First-principles data

CoFe, film with its surfaces parallel to the (110) planes, ca. 8 Å thick, outermost iron exchanged for gallium | RPBE | N(E) within ~0.2 eV of EF: 0.541 states/eV per atom | spin polarization P close to the Fermi level: -16.88 % | max. atomic spin moment ms: 2.735 Bohr magnetons
Al2Te3 (space group R3, #146) | r2SCAN+D3(BJ) | calculated max. energy gap near EF: 1.080 eV | calculated gap between the highest occupied and lowest unoccupied levels: 1.080 eV; vs experiment: Al2Te3 (phase not stated): band gap = 2.4 eV
Ge2STe (space group Cm, #8), (010) facet, film 4.0 angstroms in thickness | revPBE (remark: doubtful: it includes the strain energy of another functional's geometry) | surface energy σ: 0.09 J/m2
CaAl2Si2 (space group P-3m1), (11-20) surface, 4.1 Å film | GGA-PBEsol | average distance from each atom to its closest neighbor: 2.560 Å | distance between the top and bottom atomic planes of the slab: 2.431 Å | minimum distance between any two atoms: 2.460 Å
Bi2TaNbO8 (space group Pm) | GGA-PBEsol | directionally averaged hole effective mass (harmonic mean): 1.602 m_e
Mo (space group Im-3m, #229), (110) facet, film 6.7 angstroms in thickness | GGA-PBEsol | E_vac − EF: 4.79 eV; vs experiment: work function = 4.95 eV ((110) face)
GeTe, film with its surfaces parallel to the (100) planes, ca. 12 Å thick, outermost germanium exchanged for cadmium | r2SCAN+rVV10 | N(E) within ~0.2 eV of EF: 0.251 states/eV per atom
NiAgCu2 (space group P-3m1, #164) | MACE-MPA-0 (machine-learned potential) (remark: without LO-TO splitting) | highest Γ-point phonon frequency: 244 cm⁻¹
CaF2 (space group Fm-3m), (111) surface, 12.6 Å film | PET-MAD-S 1.6 (machine-learned potential) | surface energy σ: 0.50 J/m2; vs experiment: surface energy = 0.45 J/m² (fluorite, single crystal, (111) face, cleavage)
Ta4NbN5 (space group P-6m2, #187), neutral V(Ta) (site 2 of 2), 40-site supercell, all Δμ = 0 relative to the elemental phases | r²SCAN | E_f: 3.84 eV
Mo3TeSe5, two-dimensional crystal | GGA-PBEsol (remark: doubtful) | electron affinity χ: 4.03 eV
Al4GeO8 (space group C2/m), (001) surface, 22.8 Å film | r²SCAN | calculated energy band gap: 2.82 eV